Simulation summary

According to PBE, Al2 Lu1 O6 Sc1 in P21/c has a calculated band gap of 3.13 eV.
At the B3LYP level, lead titanate in Amm2 shows a calculated band gap of 3.51 eV.
At the TPSS level, Hf3ZrO8 in Cmmm (at 15 GPa) shows a calculated band gap of 3.73 eV.
According to LDA, CdMgSSe in Pmm2 has a volume of 24.6 Å³ per atom.
At the LDA level, Cu1 O4 Sn3 in P4/mmm shows a calculated band gap of 0.00 eV.
According to PBEsol, cristobalite-type BPO4 in I-4 (+0.8% biaxial strain in the (001) plane) has an energy relative to the unstrained cell of 0.107 meV/atom and a mean in-plane stress, positive in tension of 0.659 GPa.
According to PBEsol, Fe1 Li1 O4 Pd2 in C2/m has a magnetic moment of 0.28 μB per atom.
According to PBEsol, CsO3Cl in Pnma (remark: without LO-TO splitting) has a highest zone-center phonon of 949 cm⁻¹.
At the optB88-vdW level, TiB in Pnma (-1.6% biaxial strain in the (001) plane) shows a density of states within about 0.2 eV of the Fermi level of 0.497 states/eV per atom.
According to PET-OMAD-S (machine-learned potential), C5 Ge1 Sn6 in P3m1 (remark: doubtful: it includes the strain energy of another functional's geometry) has a formation energy of 0.74 eV per atom.
At the HSE06@PBE level, Ga3 In1 N4 in Amm2 (-0.5% equibiaxial strain in (010)) shows a calculated smallest direct gap of 1.759 eV. Experimentally, In0.25Ga0.75N (alloy, wurtzite, P63mc) has a band gap of 2.71 eV (film, spectroscopic ellipsometry).
According to rSCAN, BaSrTi2O6 in P4mm (+3% biaxial strain in the (001) plane) has an energy relative to the unstrained cell of 21.59 meV/atom and a mean in-plane stress, positive in tension of 9.372 GPa.
According to PBE, Al3 Cu1 Pd3 Pt1 in P4mm (-3.6% equibiaxial strain in (100), other strain components zero) has a calculated band gap of 0.00 eV.
At the PBE level, ZnSnPBi in I212121 shows a calculated band gap of 0.00 eV.
According to r2SCAN, Mo1 O6 W1 in Imma (+1% [010] uniaxial strain) (remark: doubtful) has an energy relative to the unstrained cell of 1.933 meV/atom.
According to PBEsol, Fe1 Mn1 O6 Sr2 in P4/mmm (strained +1.5% in shear between [110] and [001]) has a magnetic moment of 0.66 μB per atom.